First-principles data

ordered Ba0.5Sr0.5CoO3 (P4/mmm), started as P4/mmm / r2SCAN meta-GGA / magnetic moment: 0.59 μB/atom
quaternary Heusler CrFeCoGe (F-43m) / DFT (PBEsol) / lattice parameter a: 5.637 Å / ρ_calc: 8.878 g/cc / ⟨dNN⟩: 2.441 Å / d_min(Co–first shell): 2.441 Å / longest Co bond length in the first coordination shell: 2.441 Å [observed: a = 5.77 Å (295 K, X-ray diffraction)]
BaHfSn2O6 (P4mm) / HSE06 hybrid DFT / conduction-band effective mass: 0.53 m_e
C6H28N6S6Ge2 (P-1) / r2SCAN meta-GGA / Hill-averaged shear modulus GH: 6.75 GPa / Hill Young's modulus EH: 17.83 GPa / isotropic Poisson ratio (VRH): 0.321 / polycrystalline longitudinal sound velocity: 3.886 km/s / polycrystalline shear wave velocity: 1.995 km/s
Mg3P2O8 (Cmce) / DFT (PBEsol) / V/N: 9.9 Å³/atom [observed: Mg3P2O8 (P21/c): volume 10.99 Å³/atom (diffraction)]
PbSi4O9 (P-6c2) / r2SCAN meta-GGA / heat of formation: -2.78 eV/atom
SbGaN2 (R-3m) / DFT (PBEsol) / electronic DOS in a window of about ±0.2 eV centered on the Fermi energy: 0.172 states/eV per atom / average band velocity magnitude at EF: 4.874 10⁵ m/s
Zr3NbMg2C2 (P3m1), P3m1 order with 17% unlike pairs / DFT-LDA / electronic DOS in a window of about ±0.4 eV centered on the Fermi energy: 0.760 states/eV per atom
Zn2ScAl3O8 (Cm) / r2SCAN meta-GGA / V/N: 10.2 Å³/atom
Ti2S3 (R-3) / r2SCAN+D3(BJ)-ATM / V/N: 17.4 Å³/atom
MgZrF6 (P4/mmm) / HSE06 hybrid DFT / calculated energy gap: 1.81 eV
ordered Zn0.5Hg0.5S0.25Se0.75 (P-42_1m) / r2SCAN meta-GGA / heat of formation: -0.53 eV/atom
RbLi2CrO4 (I-42m), spins alternating (001) planes / DFT (PBEsol) / magnetic moment: 0.00 μB/atom
Ba2LuRuO6 (Fm-3m) / B3LYP / magnetic moment: 0.30 μB/atom
C14H16Cl2N2O6 (P-1) / HSE06+D3(BJ) / calculated direct gap Eg,dir: 2.488 eV
ordered BaSi0.25Ge0.75 (Cm) / DFT (PBEsol) / heat of formation: -0.62 eV/atom